Calculations on B2 RuTi (Pm-3m) with DFT (PBEsol) yield a N(E) within ~0.2 eV of E_F of 0.254 states/eV per atom, a ⟨v_F⟩ of 7.363 10⁵ m/s, an isotropic shear modulus μ (Hill approximation) of 116.8 GPa, an isotropic Young's modulus in the Voigt–Reuss–Hill (VRH) scheme of 300.5 GPa, a stiffness matrix element C11 of 450.3 GPa and a stiffness matrix element C12 of 126.4 GPa.
Calculations on LiGaAl (P63/mmc, No. 194) with PET-OMAD-S (machine-learned potential) yield a bulk modulus B_0 of 53 GPa.
With DFT (PBEsol), we obtain for C15 ScNi2 (remark: without LO-TO splitting) a highest phonon wavenumber at q = 0 (without LO–TO splitting) of 339 1/cm.
Calculations on ScIn2GaN4 (R-3m, No. 166) with DFT (PBE) (remark: doubtful: it includes the strain energy of another functional's geometry) yield an enthalpy of formation of -0.29 eV/atom.
Calculations on Li3Ag (Pm-3m, No. 221) with DFT (PBEsol) yield a polycrystalline transverse sound velocity of 1.944 km/s and a θ_D from elastic constants of 255.7 K.
Calculations on Nb4Si2CN (P-3m1) (on the lattice of Nb4Al2CN) with DFT (PBEsol) yield a mean NN distance of 2.349 Å and an average Si-site bond length (12 nearest neighbors) of 2.923 Å.
With HSE06 hybrid DFT, we obtain for diamond (C) a calculated band gap E_g of 5.33 eV. Experimentally, C (Fd-3m) has a band gap of 5.5 eV (diamond).
With r2SCAN meta-GGA, we obtain for ScInGaN3 (P3m1) (+1.5% biaxial strain in the (0001) plane) a calculated lowest direct band-gap energy E_dir of 2.212 eV.